Simulation summary

Task: estimate the hybrid DFT (HSE06) result for ZrB12 (Fm-3m) (-1% biaxial strain in the (001) plane).
Answer: calculated band gap 0.00 eV
As measured, unstrained ZrB12 (Fm-3m) has a band gap of 0 eV (a metal, no gap).

Task: estimate the hybrid DFT (HSE06) result for Ag₃AsO₄ (R3c) (uniaxially strained by +1% along [112̄0]).
Answer: calculated band gap 1.29 eV
When unstrained Ag3AsO4 (P-43n) is measured, the band gap is 1.55 eV (powder, diffuse reflectance).

Q: What does evGW0@r2SCAN give for HgMgS₄Zn₂ (I4̄)?
A: The calculated band gap is 2.99 eV.

Task: estimate the PBEsol+DMFT result for CCrFe₂Sn (P4/mmm) (-2% equibiaxial strain in (001)).
Answer: calculated band gap 0.00 eV

Q: What does hybrid DFT (HSE06) give for Hf2FeIr2CoGa2 (P-4m2)?
A: The calculated band gap is 0.00 eV.

Task: estimate the PBE0 result for He (P6₃/mmc) (at 1.5 GPa).
Answer: calculated band gap 21.47 eV

Task: estimate the hybrid DFT (HSE06) result for PbSiN2 (I-42d) (on the lattice of CaSiN2).
Answer: calculated band gap 0.94 eV

Q: What does hybrid DFT (HSE06) give for Li7Cu (Fmmm)?
A: The calculated band gap is 0.00 eV.